mBJ run on Sb₂S₃ (diantimony trisulfide) (R3̄m) finished: calculated widest gap in the density of states around E_F = 0.674 eV, calculated E_LUMO − E_HOMO = 0.674 eV; vs measured: Sb2S3 (Pnma): band gap = 1.62 eV
PBE0@PBE run on Ga₂AlPAs₂ (Imm2), neutral Ga-on-Al antisite defect (Ga_{Al}), 30-atom cell finished: calculated widest gap in the density of states around E_F = 2.657 eV, calculated E_LUMO − E_HOMO = 2.657 eV
HSE06@PBE run on Cd₂SeTe (P3m1), neutral missing Te atom (v_{Te}), 36-atom cell finished: calculated widest gap in the density of states around E_F = 1.331 eV, calculated E_LUMO − E_HOMO = 1.331 eV
HSE06 run on AlSb (aluminium antimonide) (F4̄3m), neutral O interstitial defect (Oᵢ), 54-atom cell finished: calculated widest gap in the density of states around E_F = 1.846 eV, calculated E_LUMO − E_HOMO = 1.846 eV; vs measured: undoped AlSb (sphalerite, F-43m): band gap = 1.6 eV (298 K)
HSEsol run on Mg₃Zn₃Se₅O (R3) finished: calculated widest gap in the density of states around E_F = 2.367 eV, calculated E_LUMO − E_HOMO = 2.367 eV
r2SCAN+rVV10 run on W2Mo2S5Se3 (P3m1) finished: calculated widest gap in the density of states around E_F = 0.744 eV, calculated E_LUMO − E_HOMO = 0.744 eV
PBEsol run on CdI₂ (cadmium diiodide), Al substitutional on Cd (Al_{Cd}) in a sheet, under +2.25% of biaxial strain in its plane, 14.3% Al finished: calculated widest gap in the density of states around E_F = 1.974 eV, calculated E_LUMO − E_HOMO = 0.235 eV
HSE06 run on CaFCl (P6₃/mmc) finished: calculated widest gap in the density of states around E_F = 7.065 eV, calculated E_LUMO − E_HOMO = 7.065 eV
PBEsol run on InGaAl₂O₆ (P3̄m1), Ti substitutional on Al (Ti_{Al}), 1 in 8 (remark: doubtful: the moment doesn't fit the electron count, so bands are partly filled on this k-mesh) finished: calculated widest gap in the density of states around E_F = 2.548 eV, calculated E_LUMO − E_HOMO = 0.000 eV
optB88-vdW run on HfZrS2Te2, sheet finished: calculated widest gap in the density of states around E_F = 0.235 eV, calculated E_LUMO − E_HOMO = 0.000 eV
LAK run on PbSnSSe (Pmm2) finished: calculated widest gap in the density of states around E_F = 0.260 eV, calculated E_LUMO − E_HOMO = 0.260 eV
HSE06@PBE run on cubic magnesium dioxide, Cl substitutional on O (Cl_{O}), 12.5% Cl (remark: doubtful) finished: calculated widest gap in the density of states around E_F = 2.698 eV; vs measured: MgO2 (Pa-3): optical gap = 4.41 eV (nanostructure, UV-Vis absorption)
HSE06 run on FeTeSe (Pmn2₁) finished: calculated widest gap in the density of states around E_F = 1.469 eV, calculated E_LUMO − E_HOMO = 1.469 eV
PBEsol run on Ge₅Si (Imm2), under -0.75% of biaxial strain in the (001) plane finished: calculated widest gap in the density of states around E_F = 0.318 eV, calculated E_LUMO − E_HOMO = 0.318 eV
PBE0@PBE run on YGa₄AlN₆ (Cm) finished: calculated widest gap in the density of states around E_F = 4.080 eV, calculated E_LUMO − E_HOMO = 4.080 eV
HSEsol run on As₅SbSe₂Te₇ (P3m1) finished: calculated widest gap in the density of states around E_F = 0.216 eV, calculated E_LUMO − E_HOMO = 0.216 eV
PBEsol run on LiAuO (Cmme), neutral missing O atom (v_{O}), 24-atom cell finished: calculated widest gap in the density of states around E_F = 1.413 eV, calculated E_LUMO − E_HOMO = 1.413 eV
r2SCAN run on In₂PO₅ (P1̄), N substitutional on O (N_{O}) (site 1 of 5), 1 in 20 finished: calculated widest gap in the density of states around E_F = 1.188 eV, calculated E_LUMO − E_HOMO = 0.810 eV
HSE06 run on ZnO (F-43m) finished: calculated widest gap in the density of states around E_F = 2.370 eV, calculated E_LUMO − E_HOMO = 2.370 eV; vs measured: band gap = 3.27 eV (zinc blende)
HSE03 run on Ti3GeO8 (Pm) finished: calculated widest gap in the density of states around E_F = 4.214 eV, calculated E_LUMO − E_HOMO = 4.214 eV
HSE06@PBE run on K₂TaNbO₆ (Amm2) finished: calculated widest gap in the density of states around E_F = 3.688 eV, calculated E_LUMO − E_HOMO = 3.688 eV; vs measured: KTa0.5Nb0.5O3 (alloy): band gap = 3.6 eV
revPBE run on KNaH2 (P4/mmm), Sr substituting for K, 10% Sr finished: calculated widest gap in the density of states around E_F = 2.489 eV, calculated E_LUMO − E_HOMO = 0.000 eV
HSE06@PBE run on ferroelectric lithium metatantalate (R3c) finished: calculated widest gap in the density of states around E_F = 5.655 eV, calculated E_LUMO − E_HOMO = 5.655 eV; vs measured: band gap = 4.7 eV
HSE06 run on SrMg₂As₂ (P3̄m1), under -3% of biaxial strain in the (0001) plane (on the ordered crystal's own axes) finished: calculated widest gap in the density of states around E_F = 1.944 eV, calculated E_LUMO − E_HOMO = 1.944 eV